Computed values

Q: What does r²SCAN give for the (210) surface of HfNbN2 (P4/mmm)?
A: The surface energy is 1.85 J/m².

Q: What does r²SCAN give for Cs2WO4 (Pnma)?
A: The density is 5.19 g/cm³, the energy above competing phases is -139 meV/atom and the cohesive energy is 5.33 eV/atom.

Task: estimate the r²SCAN result for orthorhombic LuFeO3 (Pnma).
Answer: theoretical least direct gap 1.67 eV
In experiments on it, the optical gap is 2.06 eV (orthorhombic perovskite, powder, direct-transition Tauc fit, UV-vis absorbance).

Task: estimate the r2SCAN+rVV10 result for orthorhombic cobalt sulfoantimonide (#29) (non-spin-polarized).
Answer: volume 16.4 Å³ per atom
Measurements on CoSbS (Pmn21) find a volume of 17.15 Å³/atom (diffraction).

Task: estimate the r²SCAN result for the (013) surface of Ni2Pt3 (P-1).
Answer: work function 5.24 eV

Task: estimate the revTPSS result for orthorhombic TaW₅ (#65).
Answer: formation energy -0.07 eV per atom

Q: What does r2SCAN+rVV10 give for tetragonal ordered Mg₀.₅Cd₀.₅Te₀.₇₅Se₀.₂₅ (#115)?
A: The shear modulus is 14 GPa and the Young's modulus is 38 GPa.

Q: What does r²SCAN give for the (101) surface plane of tetragonal ScPd₆Sn (#123)?
A: The surface energy is 1.61 J/m².

Task: estimate the r²SCAN result for the (010) surface of CaZn2F6 (Pbcn).
Answer: surface energy 0.65 J/m²

Task: estimate the LDA result for the (10-11) surface of Hf3TaAl2C2 (P3m1).
Answer: surface energy 2.47 J/m²

Q: What does r²SCAN give for tetragonal ScCo₄Zn₈ (#139)?
A: The bulk modulus is 116 GPa.

Task: estimate the r2SCAN+rVV10 result for trigonal RbLaAg₂Sb₂ (#164).
Answer: formation energy -0.72 eV per atom